Computed values

GGA-PBE run on ILuO₄Sm₂ in Cmcm, No. 63 (remark: 4f moments left out) finished: net magnetization = 0.00 μB per atom
r²SCAN run on Sc-Ag-Sn compound ScAgSn in P6₃mc, No. 186, (0001) surface finished: surface energy per unit area = 1.27 J/m²
r²SCAN run on Ba3Tm2O6 in R3 finished: ΔHf = -3.26 eV/atom
r²SCAN+rVV10 run on thallium fluoride TlF₂ in C2/c, No. 15 finished: net magnetization = 0.00 μB per atom
r²SCAN+U+rVV10 run on BrClV in Pbcm, No. 57 finished: ρ_calc = 3.91 g/cm^3, formation energy with respect to competing phases = 152 meV per atom
r²SCAN run on AuAlS2 in R-3m finished: net magnetization = 0.00 μB per atom
r²SCAN run on Ar₄K₂Te in P6̄m2, No. 187 finished: volume = 38.2 Å³ per atom
LDA run on Y-Pd-Ga compound YPdGa in Pnma, No. 62 finished: net magnetization = 0.00 μB per atom
r²SCAN run on Co-Pt compound Co₃Pt in P6₃/mmc, No. 194 finished: volume = 12.1 Å³ per atom
r²SCAN run on B₄Cu₄S₇ in C2, No. 5 finished: volume = 13.7 Å³ per atom
r²SCAN+U run on francium manganese fluoride FrMnF₃ in R3̄m, No. 166 finished: ΔHf = -2.96 eV/atom
r²SCAN+rVV10 run on iron vanadium sulfide Fe₃VS₄ in Cc, No. 9 finished: volume = 14.9 Å³ per atom
r²SCAN+rVV10 run on botallackite (ClCu₂H₃O₃) finished: bulk modulus = 50 GPa
GGA-PBE run on rubidium lanthanum iron telluride RbLa₂FeTe₅ in I4/mcm, No. 140 finished: ρ_calc = 5.73 g/cm^3, formation energy with respect to competing phases = 128 meV per atom, cohesive energy = 3.95 eV/atom, D(EF) = 0.14 per eV per atom
r²SCAN+rVV10 run on radium platinum fluoride RaPtF₆ in R3̄m, No. 166 finished: ΔHf = -2.68 eV/atom
GGA-PBEsol run on BBa₂F₇ in I4̄m2, No. 119 finished: volume = 16.3 Å³ per atom
r²SCAN+rVV10 run on thallium strontium chloride Tl₂SrCl₄ in P4/mmm, No. 123 finished: ρ_calc = 5.48 g/cm^3, formation energy with respect to competing phases = 80 meV per atom, cohesive energy = 3.58 eV/atom
r²SCAN+rVV10 run on monoclinic CsH₂O₄P in P2₁/m, No. 11 finished: ΔHf = -2.00 eV/atom; vs lab value: formation enthalpy = -374 kcal/mol, or -2.027 eV/atom (298 K)
r²SCAN run on Na3BO3 in P-1 finished: volume = 11.7 Å³ per atom; vs lab value: Na3BO3 (P21/c): volume = 12.18 Å³/atom (diffraction)
r²SCAN run on Li-Rh-Sn compound Li₂Rh₄Sn₃ in R3̄m, No. 166 finished: volume = 16.4 Å³ per atom
GGA-PBE run on Zr-Ta-V compound ZrTa₂V₆ in P3̄m1, No. 164 finished: modulus of rigidity (G) = 20 GPa, elastic modulus = 58 GPa
HSE run on lithium gold oxide Li₃AuO₃ in C2/m, No. 12 finished: net magnetization = 0.00 μB per atom
GGA-PBE run on chromium iron arsenide CrFeAs in P6̄2m, No. 189 finished: ΔHf = -0.12 eV/atom
HSE run on cesium potassium lutetium chloride Cs₂KLuCl₆ in Fm3̄m, No. 225 finished: calculated bandgap energy = 6.67 eV
r²SCAN+U fit to orders run on CrMoO4 in I41md, transition: Curie finished: TC^MFA (total-energy mapping) = 301 K, magnon band width W_mag (fit to spin configurations) = 199 meV, spin-wave stiffness constant from a fit to the energies of magnetic configurations = 132 meV Å²
r²SCAN run on cerium osmium boride CeOs₂B₂ in Fddd, No. 70 finished: calculated bandgap energy = 0.00 eV
r²SCAN run on Hf2FeSi2 in P4/mbm finished: volume = 15.8 Å³ per atom
r²SCAN run on Mn-Os-Ir compound Mn₆OsIr₆ in I4mm, No. 107 finished: ρ_calc = 15.67 g/cm^3, formation energy with respect to competing phases = 42 meV per atom, cohesive energy = 5.80 eV/atom, D(EF) = 0.56 per eV per atom
PBE0 run on sodium calcium zirconium fluoride Na₂CaZrF₈ in I4̄, No. 82 finished: calculated smallest direct band-gap energy Eg,dir = 9.33 eV, ρ_calc = 3.44 g/cm^3, formation energy with respect to competing phases = 24 meV per atom
r²SCAN run on Ba2RhH5 in I4mm finished: ρ_calc = 4.90 g/cm^3, formation energy with respect to competing phases = -1 meV per atom, cohesive energy = 3.29 eV/atom
r²SCAN run on Be2B9N9 in R3m finished: volume = 6.4 Å³ per atom
r²SCAN run on potassium manganese sulfide K₂Mn₃S₄ in P2/c, No. 13 finished: calculated smallest direct band-gap energy Eg,dir = 2.25 eV